| Formula | Space group | Case | Theory | Remark | Result | measured |
|---|---|---|---|---|---|---|
| orthorhombic Cu2S (copper(I) sulfide) | Cmcm, orthorhombic | - | r2SCAN+D3(BJ) | - | shear modulus (VRH average) 24.39 GPa; E_Hill 64.66 GPa; Poisson's ratio (Hill) 0.326; longitudinal acoustic velocity (polycrystalline average) 4.088 km/s; transverse wave speed c_T in a polycrystalline solid 2.079 km/s; Debye temperature Θ_D from the average sound velocity 277.5 K | Cu2S (phase not stated): Debye temperature = 145 K |
| R-Nb2O5 | C2/m | -1% uniaxial strain along [100] | DFT-PBE | - | calculated minimum direct energy gap 2.939 eV | unstrained Nb2O5 (orthorhombic T-phase, Pbam): band gap = 3.42 eV (powder, UV-vis spectroscopy) |
| cubic Cd2Mn2O7 | Fd-3m, cubic | - | DFT-PBEsol | doubtful | heat of formation -1.36 eV/atom | - |
| ZrTiO4 | P2/c | - | DFT-PBEsol | - | unit cell dimension a 5.477 Å; b-axis lattice constant 5.494 Å; lattice constant c 5.760 Å; density 4.400 g/cm³; avg. NN distance r_NN 1.947 Å; β angle of the conventional unit cell 117.8 deg | ZrTiO4 (orthorhombic, Pbcn): density = 5.15 g/cm³ (theoretical density from unit cell) |
| rhombohedral Ni3Fe | R-3m, rhombohedral | +2% uniaxial strain along [11-20] | DFT-PBEsol | - | magnetization M 1.07 μB per atom | unstrained Fe0.25Ni0.75 (Pm-3m): saturation moment per atom = 1.22 μB (single crystal, 300 K, atomically ordered, volume magnetization) |
| trigonal In2GaSb3 | P3m1, trigonal | -2% uniaxial strain along [0001] | DFT-PBEsol | - | unit cell dimension a 4.540 Å; lattice constant c 10.86 Å; density 5.695 g/cm³; avg. NN distance r_NN 2.725 Å; shortest center-to-vertex distance in the In coordination polyhedron 2.786 Å; distance from indium to the furthest atom in its first coordination sphere 2.798 Å | - |
| trigonal Ge3C | P3m1, trigonal | - | GFN1-xTB (tight binding) | - | C44 36.58 GPa | - |
| Ni2AlGe | Fm-3m | - | PET-OMat-S (machine-learned potential) | - | softest optical mode frequency at q = 0 (negative if unstable) 137.3 cm-1 | - |
| cubic Ru2Cu | Fm-3m, cubic | on the lattice of Al2Cu | DFT-PBEsol | - | avg. NN distance r_NN 2.481 Å; Ru-site bond length averaged over the 4 nearest neighbours 2.481 Å | - |
| tetragonal MnFePt6 | P4/mmm, tetragonal | - | DFT-PBEsol | - | heat of formation -0.26 eV/atom | - |
| PbSeO3 (lead selenite) | - | two-dimensional (2D) nanosheet, -1.5% biaxial strain in its plane | DFT-PBEsol | - | IP 5.96 eV | - |
| hexagonal SrIn2SbP | P63mc, hexagonal | +1% uniaxial strain along [0001] | DFT-PBE | - | unit cell dimension a 4.376 Å; lattice constant c 18.80 Å; density 5.006 g/cm³; avg. NN distance r_NN 2.868 Å; shortest center-to-vertex distance in the Sb coordination polyhedron 2.847 Å; distance from antimony to the furthest atom in its first coordination sphere 2.847 Å | - |
| rhombohedral MnZrO3 | R3c, rhombohedral | - | DFT-PBEsol | not the ground state | magnetization M 1.00 μB per atom | - |
| tetragonal Pb2ZrTiO6 (PZT 50/50) | P4mm, tetragonal | -1.5% biaxial strain in the (001) plane | DFT-PBEsol | - | ΔE vs. the undeformed cell 3.653 meV/atom; average in-plane stress (tensile positive) -2.719 GPa | - |
| orthorhombic MnFe2Pt2Co7 | Pmm2, orthorhombic | +3% shear strain between [100] and [010] | MACE-MPA-0 (machine-learned potential) | - | ΔE vs. the undeformed cell 3.873 meV/atom; shearing stress (τ) 3.383 GPa | - |
| Mg3Zn3S4Se2 | Cm | - | WC | doubtful: it relaxed to a cell whose proportions differ from the given one's by over 8% | orientationally averaged effective hole mass (harmonic average) 0.514 mₑ | - |
| cubic ordered Mg0.75Zn0.25O | Pm-3m, cubic | - | DFT-r2SCAN | - | average electron effective mass 0.30 mₑ | - |
| ReO3-type tungsten trioxide | - | +1.5% biaxial strain in the (110) plane, other dimensions held | rVV10 | without LO-TO splitting | ω_max(Γ) 549 cm-1 | - |
| monoclinic Na6ZnGe2 | C2/m, monoclinic | - | PET-OMAD-S (machine-learned potential) | - | softest optical mode frequency at q = 0 (negative if unstable) 49.87 cm-1 | - |
| MnS2 | Pa-3 | - | DFT-PBEsol | - | cell volume per atom 13.4 A^3/atom | - |
| NaCl-type aluminum antimonide | - | - | DFT-PBE | - | density of electronic states g(E) within roughly 0.2 eV on either side of the Fermi level 0.578 states/eV per atom; average electron speed at the Fermi level 8.688 10⁵ m/s | - |
| TlInP2 | R3m | +2% biaxial strain in the (11-20) plane | DFT (LDA) | without LO-TO splitting | ω_max(Γ) 307 cm-1 | - |
| tetragonal molybdenum disilicide | - | at 12 GPa | DFT-PBEsol | - | relative volume change -4.832 % | - |
| monoclinic Sb4GaVO10 | Cm, monoclinic | -2.4% biaxial strain in the (001) plane | DFT-PBE | - | distance from vanadium to the furthest atom in its first coordination sphere 1.728 Å; ε_zz (z normal to the (001) plane) 0.738 % | - |